Computed values

- B2 LiMg (Pm-3m): r2SCAN+rVV10 ΔEf -0.1 eV per atom
- ThRh2B2C (I4/mmm): DFT (r2SCAN) ΔEf -0.7 eV per atom
- AcCBr (C2/m): r2SCAN+D4 ΔEf -1.2 eV per atom
- Ga2TeS2 (I41md): DFT (r2SCAN) ΔEf -0.7 eV per atom
- Pd3CdH2 (Cmmm): DFT (r2SCAN) ΔEf -0.2 eV per atom
- BaPbTeO6 (P312): r2SCAN+rVV10 ΔEf -1.7 eV per atom
- Mg3Pd (P63/mmc): DFT-PBE ΔEf -0.4 eV per atom
- MgGaCl3 (R-3): r2SCAN+rVV10 ΔEf -1.6 eV per atom
- AcCl3 (P63/m): DFT (r2SCAN) ΔEf -2.9 eV per atom
- ilmenite NaBiO3 (R-3): r2SCAN+rVV10 ΔEf -1.3 eV per atom
- NaLiBa2H6 (Fm-3m): DFT (r2SCAN) ΔEf -0.5 eV per atom
- ZnSO4·H2O (C2/c): DFT (r2SCAN) ΔEf -1.4 eV per atom; vs measured: formation enthalpy -310.6 kcal/mol for ZnSO4(H2O) (298 K)
- La2CuSi2 (Cmcm): DFT (r2SCAN) ΔEf -0.7 eV per atom
- CsBrF (I4/mmm): DFT (r2SCAN) ΔEf -2.0 eV per atom
- LaYCu4 (P6/mmm): DFT (r2SCAN) ΔEf -0.2 eV per atom
- TlOCl (R-3m): r2SCAN+rVV10 ΔEf -0.9 eV per atom
- TbNiBi (F-43m): DFT (r2SCAN) ΔEf -0.8 eV per atom
- ZrVGe (I4/mmm): DFT (r2SCAN) ΔEf -0.8 eV per atom
- PaGeTe (P4/nmm): DFT (r2SCAN) ΔEf -0.8 eV per atom
- NaGaSnS4 (I-4): DFT (r2SCAN) ΔEf -0.8 eV per atom
- ScP (F-43m): r2SCAN+rVV10 ΔEf -1.1 eV per atom; vs measured: ScP (Fm-3m): formation enthalpy -343 kJ/mol (298 K, Knudsen effusion at 1767-2209 K)
- Y2Ru5B4 (Fmmm): DFT (r2SCAN) ΔEf -0.5 eV per atom
- NaLi2Au (Fm-3m): DFT (LDA) ΔEf -0.3 eV per atom
- Ba2VN3 (Cmce): DFT (r2SCAN) ΔEf -1.3 eV per atom